DFT results

MACE-MPA-0 (machine-learned potential) run on NbMnIrNi (Pmm2), +1% [100] uniaxial strain, lateral dimensions fixed finished: strain energy per atom = 1.273 meV per atom, uniaxial tensile stress (negative in compression) = 2.816 GPa
PBEsol run on Zn2SSe (P3m1), under 2 GPa (remark: without LO-TO splitting) finished: maximum zone-center phonon frequency (no LO-TO splitting) = 314 cm^-1
r2SCAN run on Mn2FeCo (Immm) finished: calculated E_gap = 0.00 eV
PBE run on Ge3Hf3N8 (Pm) finished: ⟨d⟩ from the Hf site to its 4 NNs = 2.025 Å
PET-OMat-S (machine-learned potential) run on SnTe2 (Fd-3m) finished: atomic volume = 33.2 A^3/atom
PBEsol run on YTaO4 (P-4m2) (remark: doubtful) finished: electron band mass = 0.65 m_e
PBE+D3(BJ) run on Be3CS (P3m1), -1.2% biaxial strain in the (0001) plane finished: strain energy per atom = 3.622 meV per atom, average in-plane stress (tensile positive) = -4.806 GPa
LDA run on fluorite-type LaH2 finished: compression modulus = 70 GPa [experiment: bulk modulus = 66.7 GPa (at room temperature, by high-pressure x-ray diffraction)]
PBEsol run on LaS (Fm-3m), constrained to the LaSe lattice finished: density of states within about 0.2 eV of the Fermi energy = 0.627 states/eV per atom, mean Fermi speed = 6.489 10⁵ m/s
PBEsol run on RuCo6Ni (Pm), uniaxial strain ε = -2.25% along [001] finished: calculated E_gap = 0.00 eV
PBE run on orthorhombic ZnGeN2 (Pna21), +2.4% biaxial strain parallel to (001), zero out-of-plane strain finished: average in-plane stress (tensile positive) = 8.622 GPa
PBE+D3(BJ) run on ZrSn2SSe5 (P3m1) finished: hole effective mass (harmonic mean over directions) = 0.545 m_e
PBEsol run on ZrTaW2Mo4 (R-3m) finished: density of states within about 0.2 eV of the Fermi energy = 0.629 states/eV per atom
SCAN run on Bi (P4/nmm), at 1 GPa (remark: doubtful) finished: density of states within about 0.2 eV of the Fermi energy = 0.540 states/eV per atom, mean Fermi speed = 14.19 10⁵ m/s
SevenNet-0+D3(BJ) (machine-learned potential) run on ZrGeSi2O8 (Cmm2) finished: arithmetic mean of the Voigt and Reuss shear moduli = 121.9 GPa, isotropic Young's modulus in the Voigt–Reuss–Hill (VRH) scheme = 311.3 GPa
PET-OMAD-S+D3(BJ) (machine-learned potential) run on BaAlSiH (P3m1), biaxially strained by +1% in the (10-10) plane (remark: without LO-TO splitting) finished: maximum zone-center phonon frequency (no LO-TO splitting) = 1227 cm^-1
PBEsol run on Mo2W3 (C2/m) finished: ⟨d⟩ from the Mo site to its 14 NNs = 2.904 Å
r2SCAN run on WMo3N4 (Fdd2) finished: crystallographic density Dx = 10.91 g/cc, average nearest-neighbor distance = 2.151 Å, lattice parameter along the a axis = 9.903 Å, lattice parameter b = 11.35 Å, unit-cell edge length c = 5.714 Å
PET-OMat-S+D3(BJ) (machine-learned potential) run on ZrGeSi4N8 (Pm), +1% uniaxial strain along [001] finished: atomic volume = 11.9 A^3/atom
LDA run on La2O3 (P-3m1), +2.4% biaxial strain parallel to (10-10), zero out-of-plane strain finished: average nearest-neighbor distance = 2.427 Å, shortest center-to-vertex distance in the O coordination polyhedron = 2.362 Å, maximum distance from O to its first-shell neighbors = 2.744 Å
B3LYP run on InAl3As4 (P-43m), +2.25% uniaxial strain along [001] finished: calculated E_gap = 2.29 eV
PBEsol run on Li2Ga5 (P4/mbm) finished: E_f = -0.18 eV per atom
PBE run on TiCoGe (P-62m), +1.5% biaxial strain in the (0001) plane, other dimensions held finished: average nearest-neighbor distance = 2.495 Å, shortest center-to-vertex distance in the Ge coordination polyhedron = 2.420 Å, maximum distance from Ge to its first-shell neighbors = 2.694 Å
PBE run on Pb3SSe2 (Immm), +2.4% biaxial strain in the (001) plane, other dimensions held finished: calculated E_gap = 0.48 eV
HSE06 run on Hg3S2Te (C2), +1.2% biaxial strain in the (100) plane finished: calculated E_gap = 1.22 eV
PET-MAD-S 1.6 (machine-learned potential) run on α-Ca (remark: doubtful) finished: relative energy E_rel (reference: I4/mmm structure) = -3.13 meV per atom
PBE run on BaSrHf2O6 (Pmm2), +1.2% uniaxial strain along [001] finished: strain energy per atom = 1.306 meV per atom, uniaxial tensile stress (negative in compression) = 2.431 GPa
PBE run on Co2HfGa2 (I4/mmm) (remark: doubtful: it includes the strain energy of another functional's geometry) finished: E_f = -0.21 eV per atom
PBE0 run on CrSe2 (P63/mmc), biaxially strained by +2% in the (0001) plane finished: calculated E_gap = 1.55 eV [experiment: CrSe2 (1H (trigonal prismatic) monolayer, P63/mmc): band gap = 0.75 eV (monolayer, film, nanostructure, scanning tunneling spectroscopy)]
EAM (force field) run on FeCo2Pd (P4mm) finished: min. optical phonon freq. at Γ (imag. as negative) = 122.5 cm^-1
MACE-MPA-0 (machine-learned potential) run on Pb2SnNbO6 (P4/mmm) finished: E_f = -1.78 eV per atom
revTPSS run on Te (Pm-3m) (remark: doubtful) finished: relative energy E_rel (reference: C2/m structure) = 16.06 meV per atom